Simulation summary

PBEsol predicts that wurtzite magnesium oxide (space group P6$_3$mc) (+3% biaxial strain in the (11-20) plane) has a lattice strain Δd/d$_0$ of the (11$\bar{2}$0) planes of -2.710 %. PBEsol gives zincblende zinc sulfide a crystallographic density D$_x$ of 4.205 g cm⁻³, an average nearest-neighbour interatomic distance of 2.321 angstrom, an a of 5.359 angstrom and a mean bond length between the Zn site and its 4 nearest neighbours of 2.321 angstrom. In the lab, it shows a density of 4 g/cm³ (sphalerite, specific gravity) and a = 5.41 Å (quoted from Landolt-Börnstein). PBEsol gives W3Mn3B4 (space group Amm2) (+2% uniaxial strain along [001]) a net magnetization of 0.49 μB per atom. MACE-MPA-0+D3(BJ) (machine-learned potential) gives Mo4S7Se (space group P3m1) (-1% biaxial strain in the (0001) plane) a volume per atom of 17.8 Å³ per atom.